Computed values

[DFT (r2SCAN)] Ga2Se4Te (I4/m), uniaxial strain ε = -1% along [001]: hole mass (harmonic mean over directions) = 0.962 m_e, energy relative to the unstrained cell = 0.751 meV/atom, uniaxial stress, positive in tension = -0.826 GPa
[PBEsol+D3(BJ)] CuCNS (P63mc), +1.12% shear strain between [0001] and [11-20]: hole mass (harmonic mean over directions) = 0.821 m_e
[DFT (r2SCAN)] Cd3Se2Te3Zn2 (R3m), shear strain of +4.5% between the [1-100] and [0001] directions: hole mass (harmonic mean over directions) = 0.290 m_e, energy relative to the unstrained cell = 2.850 meV/atom, shear stress = 0.674 GPa
[DFT (PBEsol)] AgF2H (P63/mmc), (0001) in-plane biaxial strain of +1.6% (remark: doubtful): hole mass (harmonic mean over directions) = 4.742 m_e
[DFT (r2SCAN)] AsGa3In2P4 (Cm), under an applied pressure of 2 GPa: hole mass (harmonic mean over directions) = 0.213 m_e
[r²SCAN+rVV10] C6H9BrN2Se2 (C2/c) (remark: doubtful): hole mass (harmonic mean over directions) = 3.092 m_e
[revTPSS] GeMg2O4 (Cmc21), using the Mg2SiO4 cell parameters (remark: doubtful): hole mass (harmonic mean over directions) = 1.280 m_e
[DFT (r2SCAN)] Cs2InBiI6 (cesium indium bismuth iodide) (R3) (remark: doubtful): hole mass (harmonic mean over directions) = 0.094 m_e
[DFT (PBEsol)] ordered AlAs0.2Sb0.8 (I-4): hole mass (harmonic mean over directions) = 0.186 m_e, shear modulus (Hill average) = 30.50 GPa, Young's modulus (Hill average) = 77.65 GPa, elastic constant C11 = 91.56 GPa, elastic constant C12 = 36.36 GPa
[DFT (r2SCAN)] Pb7S2SeTe4 (R3m): hole mass (harmonic mean over directions) = 0.185 m_e
[PBEsol+D3(BJ)] C10H6Cl2N2S2 (P-1) (remark: doubtful): hole mass (harmonic mean over directions) = 4.767 m_e
[DFT-LDA] MgHgCdS3 (P3m1): hole mass (harmonic mean over directions) = 0.328 m_e
[WC] monoclinic AlNbO4, uniaxial strain ε = +0.75% along [010] (remark: doubtful): hole mass (harmonic mean over directions) = 3.040 m_e
[DFT-LDA] TiSSe (I212121): hole mass (harmonic mean over directions) = 0.661 m_e
[DFT (PBEsol)] CdPb4Se5 (cadmium lead selenide) (I4/mmm), under biaxial strain of +2% in the (110) plane, other dimensions fixed (remark: doubtful: the gap is so narrow that the bands may be inverted): hole mass (harmonic mean over directions) = 0.201 m_e
[MS1] Rb3TaTe4 (rubidium tantalum telluride) (I-43m), (001) in-plane biaxial strain of +2.4%: hole mass (harmonic mean over directions) = 0.991 m_e, energy relative to the unstrained cell = 3.783 meV/atom, mean in-plane stress, positive in tension = 0.562 GPa
[rSCAN] ordered GeSe0.75Te0.25 (Pm), uniaxial strain ε = +0.8% along [010]: hole mass (harmonic mean over directions) = 0.362 m_e
[DFT-LDA] BaGa2Se4 (barium gallium selenide) (Cccm), (010) in-plane biaxial strain of +0.75%: hole mass (harmonic mean over directions) = 0.570 m_e
[DFT (r2SCAN)] K2Li2HfSe4 (potassium lithium hafnium selenide) (C2/m) (remark: doubtful): hole mass (harmonic mean over directions) = 0.598 m_e
[DFT (r2SCAN)] ordered In0.875Al0.125N (Cm), under an applied pressure of 8 GPa: hole mass (harmonic mean over directions) = 0.218 m_e
[rVV10] C6H20Cl2N2O10 (C2/c) (remark: doubtful): hole mass (harmonic mean over directions) = 8.709 m_e
[DFT (PBEsol)] Ba2MnS3 (barium manganese sulfide) (Pnma) (remark: not the ground state): hole mass (harmonic mean over directions) = 0.734 m_e, largest spin moment on one atom = 3.802 μB; vs measured: ordered moment = 3.38 μB (orthorhombic Pnma, single crystal, for Mn, 4 K, single-crystal neutron diffraction)
[rSCAN] RbLa2TlSe4 (rubidium lanthanum thallium selenide) (P-6m2): hole mass (harmonic mean over directions) = 1.081 m_e
[TASK] Rb2SI4 (I4/mmm) (remark: doubtful): hole mass (harmonic mean over directions) = 5.179 m_e
[DFT (r2SCAN)] Al3AsPSb (P3m1): hole mass (harmonic mean over directions) = 0.293 m_e
[DFT (PBEsol)] C6H12N2Te4Sn (C2/c): hole mass (harmonic mean over directions) = 0.818 m_e
[optB88-vdW] Lu2MoWN6 (lutetium molybdenum tungsten nitride) (R3) (remark: doubtful): hole mass (harmonic mean over directions) = 0.882 m_e
[DFT (r2SCAN)] K2PdHg2Cl8 (potassium palladium mercury chloride) (C2/m) (remark: doubtful): hole mass (harmonic mean over directions) = 4.166 m_e
[DFT (r2SCAN)] NiO (nickel oxide) (R-3m), uniaxial strain ε = +1.5% along [1-100] (remark: doubtful): hole mass (harmonic mean over directions) = 1.082 m_e; vs measured: unstrained NiO (rocksalt, Fm-3m): hole mass = 6 m_e
[DFT (PBEsol)] MgSbTe2Br (C2/m): hole mass (harmonic mean over directions) = 0.443 m_e, shear modulus (Hill average) = 15.32 GPa, Young's modulus (Hill average) = 38.31 GPa, Poisson's ratio (Hill average) = 0.250, longitudinal speed of sound in a polycrystal = 2.966 km/s
[DFT (PBEsol)] BaO3Si (Pm-3m), using the SrSiO3 cell parameters (remark: doubtful): hole mass (harmonic mean over directions) = 0.664 m_e
[M11-L] Na2ZnCdAs2 (sodium zinc cadmium arsenide) (P-4m2): hole mass (harmonic mean over directions) = 0.287 m_e